compound & symmetry & method & result & lab value \\
\hline
3C-aluminum nitride & - & PBE & theoretical minimum vertical band gap 3.976 eV & AlN (F-43m): smallest direct gap = 5.93 eV (film, spectroscopic ellipsometry) \\
Sn2PbSi & P2_1/m, monoclinic & r²SCAN+SOC & density of states within about 0.2 eV of the Fermi energy 0.075 states/eV per atom & - \\